Calculated properties

1. La2Fe2Se5 [Cmc21]: r2SCAN meta-GGA largest atomic moment 3.40 μB, magnetisation 0.00 T, lead of parallel spins over the best other order -21 meV per magnetic atom
2. Al5 Co6 Fe1 [P-3m1]: r2SCAN meta-GGA (remark: the magnetic order is undecided) largest atomic moment 3.00 μB, magnetisation 0.00 T, size of the spin polarisation at Fermi level 0.00 %, lead of parallel spins over the best other order -3 meV per magnetic atom
3. Mg3MnO4 [R-3m]: r²SCAN+U largest atomic moment 4.23 μB, magnetisation 0.00 T, lead of parallel spins over the best other order -52 meV per magnetic atom
4. Ge1 Ti2 [P6<sub>3</sub>/mmc]: r²SCAN+rVV10 largest atomic moment 0.39 μB, magnetisation 0.00 T, size of the spin polarisation at Fermi level 0.00 %, lead of parallel spins over the best other order -6 meV per magnetic atom
5. Ba4 Ca1 Cu2 F28 V4 [C2]: r²SCAN+U (remark: the magnetic order is undecided) largest atomic moment 1.50 μB, magnetisation 0.08 T, lead of parallel spins over the best other order -16 meV per magnetic atom
6. C2 Fe14 Ga3 Tb2 [C2/m]: r2SCAN meta-GGA (remark: 4f moments left out) largest atomic moment 2.85 μB, magnetisation 1.43 T, size of the spin polarisation at Fermi level 0.00 %, lead of parallel spins over the best other order 46 meV per magnetic atom
7. Cu1 Gd2 Rb1 S4 [Cmcm]: r2SCAN meta-GGA largest atomic moment 6.95 μB, magnetisation 0.00 T, lead of parallel spins over the best other order -4 meV per magnetic atom
8. Ni24Pt5 [I-43m]: r2SCAN meta-GGA largest atomic moment 0.83 μB, magnetisation 0.68 T, size of the spin polarisation at Fermi level 75 %, lead of parallel spins over the best other order 40 meV per magnetic atom
9. Te1 Ti1 [Pnma]: r2SCAN meta-GGA largest atomic moment 1.07 μB, magnetisation 0.00 T, size of the spin polarisation at Fermi level 0.00 %, lead of parallel spins over the best other order -32 meV per magnetic atom
10. Bi5 Fe2 O12 [P1]: r²SCANh largest atomic moment 3.90 μB, magnetisation 0.04 T, lead of parallel spins over the best other order -8 meV per magnetic atom
11. Gd2 I2 Sn1 [R-3m]: r²SCAN+rVV10 largest atomic moment 7.10 μB, magnetisation 0.00 T, lead of parallel spins over the best other order -17 meV per magnetic atom
12. H3 Nb4 S6 Se2 [P6<sub>3</sub>/mmc]: r²SCAN+rVV10 (remark: the magnetic order is undecided) largest atomic moment 0.09 μB, magnetisation 0.04 T, size of the spin polarisation at Fermi level 66 %
13. Ba3 Co1 O5 [I4/mcm]: r2SCAN meta-GGA largest atomic moment 2.91 μB, magnetisation 0.00 T, lead of parallel spins over the best other order -2 meV per magnetic atom
14. L12 Fe3Ga [Pm-3m]: r2SCAN meta-GGA largest atomic moment 2.60 μB, magnetisation 1.75 T, size of the spin polarisation at Fermi level 48 %, lead of parallel spins over the best other order 155 meV per magnetic atom [lab value: Fe3Ga (Fm-3m): ordered moment 2.5 μB (for Fe)]
15. Al2 Co3 Hf1 [P-3m1]: r2SCAN meta-GGA largest atomic moment 1.07 μB, magnetisation 0.00 T, size of the spin polarisation at Fermi level 0.00 %, lead of parallel spins over the best other order -31 meV per magnetic atom
16. Gd2 Ir1 Rh1 [Fm-3m]: r2SCAN meta-GGA largest atomic moment 7.09 μB, magnetisation 1.97 T, size of the spin polarisation at Fermi level 46 %, lead of parallel spins over the best other order 21 meV per magnetic atom